[WC] HfZrPb2O6 (I4mm), at the lattice parameters of Pb2ZrTiO6: average electron effective mass = 0.30 mₑ
[SevenNet-0 (machine-learned potential)] D022 Al3Nb (I4/mmm), [001] axis strained uniaxially by +2.4%: lowest q = 0 optical phonon frequency ν_opt (minus sign if imaginary) = 119.5 1/cm
[optB88-vdW] Mo: bulk modulus = 260 GPa [observed: bulk modulus 263 GPa (bcc, polycrystal)]
[MEAM (force field)] Fe (I4/mmm) (remark: doubtful): cell volume per atom = 11.8 Å^3/atom [observed: Fe (Im-3m): volume 11.64 Å³/atom (10 K, diffraction)]
[HSE06@PBE] SnGeSiO6 (P2): calculated smallest direct gap = 4.523 eV
[PBEsol] ordered GaSe0.25S0.75, sheet: calculated energy band gap = 2.36 eV
[PBE] PbLaLiP2 (Pmmm), -1.5% (001) biaxial strain: a-axis lattice constant = 4.023 Å, lattice parameter b = 4.114 Å, cell length c = 6.561 Å, density = 6.346 g/cm^3, mean nearest-neighbour distance = 2.689 Å, minimum first-shell coordination distance d_min of Pb = 2.877 Å
[GFN1-xTB (tight binding)] InGa2As3 (I-4m2), +1.6% biaxial strain in the (001) plane, other dimensions held (remark: without LO-TO splitting): top zone-centre optical mode = 224 1/cm
[LDA] InAu2Lu (Fm-3m): calculated energy band gap = 0.00 eV
[LDA] orthorhombic perovskite TiBaO3, [001] axis strained uniaxially by +1.5%: calculated smallest direct gap = 2.298 eV [observed: unstrained TiBaO3 (tetragonal, P4mm): smallest direct gap 3.13 eV (single crystal, 298 K, from k^2 extrapolation, optical absorption edge)]
[GFN1-xTB (tight binding)] TaSi3C4 (P3m1): elastic stiffness coefficient c33 = 369.1 GPa, elastic stiffness coefficient c44 = 50.78 GPa
[PBE] In3YN4 (C2/m): density = 7.532 g/cm^3, mean nearest-neighbour distance = 2.332 Å, a-axis lattice constant = 11.10 Å, lattice parameter b = 3.396 Å, cell length c = 5.812 Å, conventional unit-cell parameter β = 100.0 degrees
[HSE06@PBE] MoSnS4 (P-6m2), at a pressure of 1.5 GPa: calculated energy band gap = 0.45 eV
[MACE-MPA-0 (machine-learned potential)] ZrTi3O8 (P2), +1.6% uniaxial strain along [001]: E(ε) − E(0) = 1.993 meV atom⁻¹, axial stress under uniaxial loading (tensile positive) = 3.588 GPa
[r2SCAN] GaZn4Ni5 (P4/m): N(E) within ~0.2 eV of E_F = 0.491 states/eV per atom
[PBE] fluorite-type SrF2, -0.5% (110) biaxial strain: E(ε) − E(0) = 0.293 meV atom⁻¹, average in-plane stress (σ_xx + σ_yy)/2 (tensile > 0) = -0.543 GPa
[PBEsol] Sn2Si6C7Ge (P3m1), -3% (0001) biaxial strain: N(E) within ~0.4 eV of E_F = 0.153 states/eV per atom, E(ε) − E(0) = 1.997 meV atom⁻¹, average in-plane stress (σ_xx + σ_yy)/2 (tensile > 0) = -1.051 GPa
[PBE] 3C-SiC (remark: without LO-TO splitting): top zone-centre optical mode = 798 1/cm [observed: highest zone-centre phonon 797.5 cm⁻¹ (3C (zinc blende), 292 K, FTIR reflectance)]
[HSE06@PBE] GaAl5As6 (Cm): calculated smallest direct gap = 2.220 eV
[MACE-MPA-0 (machine-learned potential)] Sn2CuAg5 (Pmm2): cell volume per atom = 18.6 Å^3/atom
[PET-OMat-S (machine-learned potential)] SnGaScMgN4 (Pm) (remark: without LO-TO splitting): top zone-centre optical mode = 649 1/cm
[HSE06@PBE] Sn2SrPbO6 (P-6m2), at a pressure of 3 GPa: calculated energy band gap = 4.14 eV
[PBE] LiC (Immm), -2.25% (100) biaxial strain: lowest q = 0 optical phonon frequency ν_opt (minus sign if imaginary) = 278.2 1/cm, average high-frequency dielectric constant = 3.376, static refractive index n(0) averaged over directions = 1.837
[PBEsol] ReSb4 (P-1), -1% (100) biaxial strain: a-axis lattice constant = 6.367 Å, lattice parameter b = 6.982 Å, cell length c = 7.028 Å, density = 8.704 g/cm^3, mean nearest-neighbour distance = 2.640 Å, minimum first-shell coordination distance d_min of Re = 2.617 Å